DFT results

With DFT-PBEsol, we obtain for lead hafnate [I4/m, no. 87] a cell volume per atom of 17 Å³/atom. In the lab, PbHfO3 (Pbam) shows a volume of 13.97 Å³/atom (diffraction).